Simulation summary

compound & space group & case & functional & remark & result & lab value \\
\hline
Mo2SSeTe2 & - & 2D sheet & HSE06 hybrid DFT & doubtful & valence band maximum below the vacuum level 5.58 eV & - \\
monoclinic Sc$_{4}$BBrCl$_{4}$ & C2/m & neutral missing Sc atom (VSc) (next to 1 B and 5 Cl), 30-atom cell, from the pure elements & r2SCAN meta-GGA & - & formation energy 1.73 eV & - \\
Sn5Ge4Si & C2 & - & r2SCAN meta-GGA & - & DOS within ~0.4 eV of E$_{F}$ 0.070 states/eV per atom & - \\
monoclinic La$_{2}$MnNiO$_{6}$ & - & - & BEEF-vdW & - & net magnetic moment μ 0.50 μB per atom & saturation moment per atom = 0.425 μB (B-site ordered monoclinic double perovskite, ceramic, 10 K, SQUID-VSM magnetometry) \\
tetragonal Ag$_{2}$MnSnS$_{4}$ & I-4 & Bi atom occupying a Sn lattice site (BiSn), 1 in 4 & r²SCAN+rVV10 & - & energy of substitution 1.48 eV & - \\
triclinic InGa$_{2}$BNP$_{3}$ & P1 & - & HSE06 hybrid DFT & doubtful: it includes the strain energy of another functional's geometry & mixing energy relative to Ga$_{3}$BNP$_{3}$ and In$_{3}$BNP$_{3}$ in the Cm structure 34.62 meV per atom & - \\
baddeleyite titanium dioxide & - & Rh atom occupying a Ti lattice site (RhTi), 1 in 8 & PBEsol+DMFT & - & maximum dynamically screened moment of a d shell in the paramagnetic state 0.802 μB; largest instantaneous d-shell magnetic moment 1.410 μB & - \\
orthorhombic TiTa$_{2}$Ge$_{6}$ & C222 & (001) surface, 6.7 Å film & r2SCAN meta-GGA & - & WF 4.38 eV & - \\
trigonal LaIrCoO$_{6}$ & P312 & - & r2SCAN meta-GGA & - & mean atomic volume 12.7 A^3/atom & - \\
orthorhombic La$_{2}$Cu$_{4}$As$_{2}$P & C222$_{1}$ & - & HSE06 hybrid DFT & doubtful: it includes the strain energy of another functional's geometry & formation energy -0.74 eV/atom & - \\
VZn7 & Fm-3m & Hg substituting for Zn (next to 12 Zn), 1 in 28 & HSE06 hybrid DFT & doubtful & energy of substitution -0.71 eV & - \\
YCo2P2 & P4/nmm & (100) surface, 5.8 Å film & DFT (PBEsol) & - & DOS within ~0.2 eV of E$_{F}$ 0.954 states/eV per atom; largest atomic spin magnetic moment 0.000 μB; near-E$_{F}$ spin polarization -7.56 % & - \\
orthorhombic ordered In$_{1.5}$Ga$_{1.5}$S$_{4}$ & Imm2 & neutral missing Ga atom (VGa) (6-fold site), 28-atom cell & r2SCAN meta-GGA & - & DOS within ~0.4 eV of E$_{F}$ 0.096 states/eV per atom & - \\
cubic Rb$_{2}$LiInF$_{6}$ & Fm-3m & Sr atom occupying a Rb lattice site (SrRb), 1 in 8 & PBEsol+D3(BJ) & doubtful & total spin moment per cell 0.000 μB; largest atomic spin magnetic moment 0.000 μB & - \\
KSnFBr2 & P21/m & neutral Br vacancy (5-fold site), 30-atom cell & optB88-vdW & - & total spin moment per cell 1 μB; largest atomic spin magnetic moment 0.523 μB & - \\
monoclinic Zn$_{3}$Ta$_{2}$O$_{8}$ & C2/c & La atom occupying a Ta lattice site (LaTa), 1 in 4 & HSE06 hybrid DFT & doubtful: a hybrid seldom loses a moment, so this one has probably kept a false state from its start & computed largest E$_{g}$ near the Fermi energy 2.847 eV; computed E$_{LUMO}$ − E$_{HOMO}$ 1.980 eV; total spin moment per cell 0.000 μB; largest atomic spin magnetic moment 0.805 μB & undoped Zn3Ta2O8 (C2/c): band gap = 4.5 eV (powder, UV-Vis diffuse reflectance) \\
Na2FeGeS4 & I-4 & neutral Na interstitial, 32-atom cell & HSE06 hybrid DFT & - & total spin moment per cell 15 μB; largest atomic spin magnetic moment 3.487 μB & - \\
orthorhombic SrMgIn$_{3}$ & F222 & - & PET-OMat-S (machine-learned potential) & - & G$_{H}$ 18.56 GPa; Young's modulus (Voigt–Reuss–Hill average) 47.22 GPa; polycrystalline Poisson's ratio ν (Hill average) 0.272; longitudinal sound speed in the polycrystalline material 3.357 km s⁻¹; v$_{t}$ (polycrystal) 1.879 km s⁻¹; θ$_{D}$^el 203.1 K & - \\
monoclinic W$_{2}$HfTiSi$_{2}$Ge$_{6}$ & C2 & - & DFT (PBEsol) & - & reflectivity R(λ = 589 nm) 52.13 %; n(589 nm) 4.201; optical constant k at λ = 589 nm 2.838; n(193 nm) 1.700; optical constant k at λ = 193 nm 3.405 & - \\
Ti2Ir9Ni & P4/mmm & neutral H interstitial, 48-atom cell & HISS & - & DOS within ~0.4 eV of E$_{F}$ 0.528 states/eV per atom & - \\
tetragonal Fe$_{2}$Ir$_{3}$Zn & P4/mmm & (110) surface, 5.7 Å film & DFT (PBEsol) & - & WF 5.13 eV & - \\
monoclinic Ti$_{4}$Co$_{5}$Ir$_{3}$ & Pm & - & DFT-LDA & doubtful: it includes the strain energy of another functional's geometry & mixing energy relative to TiIr$_{2}$ and TiCo$_{2}$ in the Pnma structure -0.595 meV per atom & - \\
tetragonal CdSn$_{4}$Se$_{5}$ & I4/m & (110) surface, 13.2 Å film & TM & doubtful: it includes the strain energy of another functional's geometry & surface formation energy 0.29 J m-2 & - \\
rhombohedral Tl$_{2}$InTiCl$_{6}$ & R-3 & Mn atom occupying a Ti lattice site (MnTi), 1 in 4 & DFT (PBEsol) & doubtful & computed largest E$_{g}$ near the Fermi energy 0.448 eV & - \\